DFT results

With PET-MAD-S 1.6+D3(BJ) (machine-learned potential), we obtain for HfSiO4 (space group P21/c) a cell volume per atom of 10 Å3/atom. In experiments on HfSiO4 (I41/amd), the volume is 10.73 Å³/atom (diffraction).